DFT results

r²SCAN gives RhNbSi (Pnma) a r2SCAN resistivity of a square wire of width 8 nm at 300 K, including any spin-orbit correction of 94.5 μΩ-cm, an electron transport relaxation time τ_tr at 300 K (Drude model, r2SCAN, incl. any SOC correction) of 30.5 fs, a r2SCAN Ziman electron-phonon resistivity at 77 K, SOC-corrected where applicable of 6.16 μΩ-cm, a bare plasma frequency from the r2SCAN functional, after any correction for spin-orbit effects of 1.76 eV, a temperature coefficient of the phonon-limited resistivity at 300 K (r2SCAN, with any spin-orbit correction) of 0.384 % per K and a ratio of the resistivity along the least conductive direction to that along the most conductive of 1.40. r²SCAN for the defects, against the other code's G0W0 band edges gives zinc-blende AlSb a p-type pinning level above the G0W0 valence band edge of -0.11 eV and an n-type doping limit below the G0W0 CBM of -0.26 eV. r²SCAN+rVV10 predicts that SrGeN (P4/nmm) has a formation energy of -0.7 eV atom⁻¹. r²SCAN+U gives warwickite-type MgFeO4B a shear modulus μ of 76 GPa and a Young's modulus of 196 GPa. Boltzmann equation in r²SCAN, with Hg's mass set to 65.4 gives ordered Hg0.25Zn0.75Te (I-42m) (temperature: 300, mass of: Hg, mass: 65.4) a share of κ_lat due to interband phonon tunnelling at 300 K (r2SCAN, Boltzmann equation, mass substitution on one element) of 2.04 %, a four-phonon scattering fraction for heat-carrying modes at 300 K from the Boltzmann transport equation with r2SCAN and an altered atomic mass for one element of 26.8 %, a mean free path above which phonons carry half of the heat at 300 K (Boltzmann transport equation, r²SCAN, altered mass for one element) of 141.6 nm, a κ_ph,a (300 K, r2SCAN BTE, modified mass for one atomic species) of 6.21 W m⁻¹ K⁻¹, a b-axis lattice thermal conductivity at 300 K (BTE, r2SCAN) with the atomic mass of one element changed of 6.21 W m⁻¹ K⁻¹ and a phonon thermal conductivity in the c direction at 300 K from the BTE with r2SCAN force constants and one element assigned a different mass of 5.75 W m⁻¹ K⁻¹. HSE gives W3In2O12 (Pbcn) a calculated minimum direct band gap of 6.18 eV and a calculated E_g (with SOC) of 6.12 eV. r²SCAN+rVV10, with independent particles predicts that Ir4MgBa2Ge4 (Cmcm) (gap: HSE06, wavelength: 193, period: 100, width: 30, height: 150) has a film refractive index at 193 nm of 1.84 and a film extinction coefficient at 193 nm of 1.78. HSE06+D3 predicts that InGeTe3 (P-31m) has an a-axis lattice thermal conductivity at 300 K (BTE, HSE06) of 2.00 W m⁻¹ K⁻¹, a κ_lat along the b axis at 300 K from the phonon Boltzmann equation in HSE06 of 2.00 W m⁻¹ K⁻¹, a HSE06 lattice thermal conductivity κ_lat in the c direction at 300 K from the phonon Boltzmann equation of 0.90 W m⁻¹ K⁻¹, a four-phonon scattering rate normalized to the total rate for heat-carrying phonons at 300 K (BTE at the HSE06 level) of 7.0 %, a maximum directional lattice thermal conductivity κ_lat at T = 300 K (BTE with HSE06 force constants) of 2.00 W m⁻¹ K⁻¹ and a κ-weighted median phonon MFP (HSE06, BTE, 300 K) of 31.4 nm. In the lab, InGeTe3 (R-3) shows a thermal conductivity of 1.083 W/(m K) (polycrystal, 300 K, less the electrons' part, total conductivity less the Wiedemann-Franz electronic part) and a thermal conductivity of 0.75 W/(m K) (polycrystal, 95% dense, 295 K, laser flash). r²SCAN predicts that VAu5 (C2/m) has a maximum on-site magnetic moment of 2.48 Bohr magnetons, a μ_0M of 0.00 T, an abs(P(E_F)) of 0.00 % and a lowest energy among non-FM spin configurations, referenced to FM of -56 meV per magnetic atom. GGA-PBEsol predicts that ScTi4N5 (C2/m) has an ω_log of 36.7 meV, a London magnetic penetration depth of the defect-free crystal of 45 nm, an intrinsic coherence length ξ_0 of 121 nm, a superconducting gap variation over the Fermi surface of 49 % and a λ⟨ω²⟩ of 1079 meV². r²SCAN predicts that Gd2GeO5 (P21/c) has a formation energy of -3.1 eV atom⁻¹. HSE predicts that FeAs2O6 (P-31m) (remark: without scattering by spins) has an a-axis lattice thermal conductivity at 300 K (BTE, HSE06) of 21.83 W m⁻¹ K⁻¹, a κ_lat along the b axis at 300 K from the phonon Boltzmann equation in HSE06 of 20.74 W m⁻¹ K⁻¹, a HSE06 lattice thermal conductivity κ_lat in the c direction at 300 K from the phonon Boltzmann equation of 8.07 W m⁻¹ K⁻¹, a mean lattice contribution to the thermal conductivity at 300 K with all elements monoisotopic (Boltzmann equation, HSE06) of 16.93 W m⁻¹ K⁻¹ and a maximum directional lattice thermal conductivity κ_lat at T = 300 K (BTE with HSE06 force constants) of 21.83 W m⁻¹ K⁻¹. r²SCAN gives RuZrBiO6 (P312) a cell volume per atom of 14 Å^3/atom. r²SCAN gives InSi3C3N (Pm) a cell volume per atom of 11 Å^3/atom. ensemble Monte Carlo (on r²SCAN's valleys corrected by HSE06) predicts that MgCu2SiSeS3 (Cm) has a relative decrease in electron velocity between the peak-velocity field and twice that field at 600 K of 25 %, a maximum electron drift velocity (T = 600 K) of 0.85 10⁷ cm/s, an electric field to reach 90% of the maximum electron drift velocity at 600 K of 51 kV/cm, an electron drift mobility in the field direction from Monte Carlo simulation at 600 K of 190 cm² V⁻¹ s⁻¹, an electric field at peak electron drift velocity at 600 K of 74 kV/cm and a mean electron energy ⟨E⟩ (F = 100 kV/cm, T = 600 K) of 0.297 eV. anisotropic Eliashberg theory in r²SCAN gives Zr2InC MAX phase (P63/mmc) an anisotropic Eliashberg T_c (r2SCAN, with any spin-orbit correction) of 0.0 K. r²SCAN+rVV10 gives orthorhombic SiSe2 (Ibam) a r2SCAN phonon thermal conductivity in the a direction at 300 K from Boltzmann transport theory of 0.70 W m⁻¹ K⁻¹, a κ_ph(300 K) parallel to b from the Peierls–Boltzmann equation at the r²SCAN level of 0.79 W m⁻¹ K⁻¹, a c-axis lattice thermal conductivity at 300 K from the Boltzmann transport equation with r2SCAN of 14.74 W m⁻¹ K⁻¹, a mean free path above which phonons carry half of the heat at 300 K (Boltzmann transport, r²SCAN) of 20.2 nm, an average lattice thermal conductivity κ_L at 300 K without isotope scattering (Boltzmann transport equation, r2SCAN) of 5.69 W m⁻¹ K⁻¹ and a proportion of heat-carrying phonon scattering due to four-phonon interactions in an r2SCAN BTE calculation at 300 K of 20.1 %. r²SCAN predicts that La2GaAlO6 (R-3) has a mass density of 6.88 g/cm3, an energy relative to the most stable decomposition products of 5 meV per atom and an energy of cohesion of 6.41 eV atom⁻¹. r²SCAN+rVV10 gives Bi2Y3Te (P-3m1) a shear modulus μ of 37 GPa and a Young's modulus of 93 GPa. G0W0 from r²SCAN gives Mg2B (R-3m) a τ_e at 2 eV (G₀W₀) of 8.0 fs, a hot-electron inelastic mean free path at 2 eV calculated with G0W0 of 8.6 nm, a hot-electron inelastic mean free path at 5 eV calculated with G0W0 of 1.9 nm, a G0W0 hole lifetime at 2 eV of 5.5 fs and a G0W0 hole inelastic mean free path at 2 eV of 5.2 nm. Boltzmann equation in r²SCAN+rVV10 predicts that InGa3As4 (P-43m) (temperature: 1200) has a mean relative spectral width of the phonon modes at 1200 K from Boltzmann transport theory at the r²SCAN level of 4.00 %. r²SCAN gives Y8C3OS4 (R-3m) a mass density of 4.99 g/cm3, an energy relative to the most stable decomposition products of 11 meV per atom, an energy of cohesion of 6.26 eV atom⁻¹ and a density of states at the Fermi level of 0.21 per eV per atom. Boltzmann equation in r²SCAN predicts that RuYCaSrO6 (Pc) has a coherence fraction κ_C/(κ_P + κ_C) at 300 K from r2SCAN BTE calculations of 18.00 % and a mean relative spectral width of the phonon modes at 300 K from Boltzmann transport theory at the r²SCAN level of 2.80 %. r²SCAN predicts that a thortveitite-type Ca2As2O7(110) slab has an E_surf of 0.7 J m⁻².